## LaTaAs2 [R-3m, rhombohedral], on the lattice of LaHfAs2
HSE06 results
calculated electronic band gap: 0.0 eV

## CdAsSe3 [R-3, rhombohedral], on the lattice of CdPSe3
r2SCAN+D4 results
calculated electronic band gap: 1.5 eV

## LiAgAt2 [P3m1, trigonal]
HISS+SOC results
calculated electronic band gap: 1.7 eV

## orthorhombic NiGe [Pnma], +1.6% biaxial strain in the (010) plane
HSE06 results
calculated electronic band gap: 0.0 eV

## MnCo2S4 [P-1, triclinic]
OFR2 results
remark: not the ground state
calculated electronic band gap: 0.0 eV

## CaAl2SnO6 [R3, rhombohedral]
HSE06 results
calculated electronic band gap: 4.3 eV

## Ca4As2BrI [R-3m, rhombohedral]
r2SCAN0+SOC results
calculated electronic band gap: 3.0 eV

## Li2O [P42/mnm]
HISS results
calculated electronic band gap: 6.0 eV
expt.: Li2O (Fm-3m): optical gap = 6.6 eV (optical absorption)